DFT results

ordered SrSe0.25Te0.75 in No. 65, on the lattice of Ba4SeTe3 by CAM-B3LYP => calculated E_g^dir 5.322 eV
HfMgO6ScY in No. 146, -3.6% biaxial strain in the (0001) plane, other dimensions held by DFT-HSE06 => calculated E_g^dir 6.526 eV
wolframite-type MgWO4 in P2/c, +2.25% shear strain between [100] and [010] by optB88-vdW => calculated E_g^dir 3.593 eV; vs measured: unstrained MgWO4 (wolframite, monoclinic, P2/c): band gap = 4.06 eV
ordered Sc0.75Al0.25N in No. 65 by M05-2X => calculated E_g^dir 4.173 eV